HSE12s run on delafossite CoPdO2 finished: calculated electronic band gap = 0.0 eV; vs observed: band gap = 0 eV (a metal, no gap)
rMS-RPBEl run on trigonal AuPAs (space group P3m1, trigonal) finished: volume = 18 Å³/atom
HSE run on Sn7C (space group P-43m), +1.5% shear strain between [001] and [110] finished: calculated electronic band gap = 0.0 eV
r²SCAN run on brownmillerite In2Sr2O5, +1.6% uniaxial strain along [100] finished: longest O bond length in the first coordination shell = 2.672 Å, avg. transverse strain ε_T = -0.530 %
GGA-PBEsol run on trigonal Nb2SrBa3O9 (space group P-3m1, trigonal), +2.4% biaxial strain in the (0001) plane, other dimensions held (remark: without LO-TO splitting) finished: maximum zone-center phonon frequency (no LO-TO splitting) = 792 cm⁻¹
PET-OMat-S (machine-learned potential) run on tetragonal Ga4Ti3HfSb4 (space group I4mm, tetragonal) finished: volume = 20 Å³/atom
PET-OMat-S+D3(BJ) (machine-learned potential) run on trigonal PtSn3S6Se2 (space group P3m1, trigonal), +2.4% uniaxial strain along [11-20], other dimensions held (remark: without LO-TO splitting) finished: maximum zone-center phonon frequency (no LO-TO splitting) = 338 cm⁻¹
HSE run on hexagonal LiSrSb (space group P-6m2, hexagonal) finished: formation energy per atom = -1.0 eV per atom
SOGGA run on cubic GaRhNb6 (space group Pm-3, cubic) finished: formation energy per atom = -0.3 eV per atom
PET-OMAD-S (machine-learned potential) run on trigonal AlB2P3 (space group P3m1, trigonal), at 8 GPa finished: wavenumber of the lowest-lying optical phonon at the Brillouin zone centre (negative if imaginary) = 101.4 cm⁻¹
TM run on monoclinic BiIn6Ca3Sb2 (space group C2/m, monoclinic) (remark: doubtful: it includes the strain energy of another functional's geometry) finished: formation energy per atom = -0.4 eV per atom
r²SCAN run on monoclinic Sn3Pb3Se2Te4 (space group C2/m, monoclinic) finished: d_min(Se–first shell) = 2.952 Å, longest Se bond length in the first coordination shell = 3.248 Å
r²SCAN run on rhombohedral GaIn4As3Sb2 (space group R3m, rhombohedral), at 1.5 GPa finished: a = 4.349 Å, c = 53.50 Å, mass per unit volume = 5.668 g/cm3, nearest-neighbor distance averaged over all atoms = 2.630 Å, d_min(As–first shell) = 2.595 Å, longest As bond length in the first coordination shell = 2.649 Å
vdW-DF3-opt1 run on rhombohedral In4Te3 (space group R-3m, rhombohedral) finished: volume = 30 Å³/atom; vs observed: In4Te3 (Pnnm): volume = 31.62 Å³/atom (diffraction)
GW (G0W0 from HSE06) run on cubic AlSc3N4 (space group Pm-3m, cubic), at 15 GPa finished: calculated minimum direct energy gap = 1.627 eV
HISS run on MnB2 (space group Cmmm) (remark: not the ground state; doubtful: it relaxed to a cell whose proportions differ from the given one's by over 8%) finished: calculated electronic band gap = 0.0 eV; vs observed: MnB2 (P6/mmm): band gap = 0 eV (a metal, no gap)
r²SCAN run on orthorhombic Sn2Sr3O7 (space group Cmmm, orthorhombic) finished: formation energy per atom = -2.4 eV per atom
LDA (VWN) run on PdGeSe4 (space group P2/m) finished: density of states N(E) averaged over approximately E_F ± 0.2 eV = 0.234 states/eV per atom
r²SCAN+rVV10+SOC run on tetragonal TlRh2CaGe (space group I4mm, tetragonal), at 5 GPa finished: calculated electronic band gap = 0.0 eV
r²SCAN run on AuSnAs (space group R3m) finished: calculated minimum direct energy gap = 1.026 eV
HSEsol run on orthorhombic AlZn2CaSi (space group Imm2, orthorhombic) finished: wavenumber of the lowest-lying optical phonon at the Brillouin zone centre (negative if imaginary) = 114.1 cm⁻¹
r²SCAN run on orthorhombic PbSnGe4 (space group Imm2, orthorhombic), +6.75% shear strain between [010] and [100] finished: density of states N(E) averaged over approximately E_F ± 0.2 eV = 0.137 states/eV per atom, elastic strain energy = 8.818 meV per atom, shear component of the stress tensor = 1.502 GPa
r²SCAN run on monoclinic GaAl2InP2Sb2 (space group Pm, monoclinic) finished: directionally averaged hole effective mass (harmonic mean) = 0.231 m₀
r²SCAN+SOC run on orthorhombic CdZn3Cu2Ru2 (space group Fmmm, orthorhombic), +1% biaxial strain in the (001) plane finished: density of states N(E) averaged over approximately E_F ± 0.2 eV = 0.396 states/eV per atom, elastic strain energy = 2.324 meV per atom, average in-plane normal stress (+ tensile, − compressive) = 2.530 GPa
HSE run on hexagonal CuZnZr (space group P-6m2, hexagonal) finished: calculated electronic band gap = 0.0 eV
PBEsol+DMFT run on TaW2Mo2 (space group I4/mmm) finished: calculated electronic band gap = 0.0 eV
DFT-LDA run on trigonal Zn7MgS2O6 (space group P3m1, trigonal) finished: volume = 13 Å³/atom
GFN1-xTB (tight binding) run on trigonal Al4As3Sb (space group P3m1, trigonal) finished: volume = 23 Å³/atom
r²SCAN run on cubic AuTi3N (space group Pm-3m, cubic) finished: density of states N(E) averaged over approximately E_F ± 0.2 eV = 0.729 states/eV per atom, spin polarisation of the electronic states near the Fermi level = 57.20 %, maximum local spin moment = 0.252 μB
SevenNet-0 (machine-learned potential) run on tetragonal InZrY2N (space group P4/mmm, tetragonal) (remark: without LO-TO splitting) finished: maximum zone-center phonon frequency (no LO-TO splitting) = 368 cm⁻¹
GGA-PBEsol run on rhombohedral CrCuSe2 (space group R3m, rhombohedral), at 5 GPa finished: density of states N(E) averaged over approximately E_F ± 0.2 eV = 0.203 states/eV per atom, avg. Fermi velocity v_F = 2.028 10⁵ m/s, spin polarisation of the electronic states near the Fermi level = 48.71 %, maximum local spin moment = 2.805 μB
PET-MAD-S 1.6+D3(BJ) (machine-learned potential) run on rhombohedral HfS2 (space group R-3m, rhombohedral) finished: mean κ_lat (T = 300 K) = 12.67 W m-1 K-1, phonon thermal conductivity κ_ph in the plane normal to c at 300 K = 17.79 W m-1 K-1, c-axis lattice thermal conductivity at 300 K = 2.415 W m-1 K-1, mean phonon thermal conductivity κ_ph at 300 K, excluding phonon-isotope scattering = 12.77 W m-1 K-1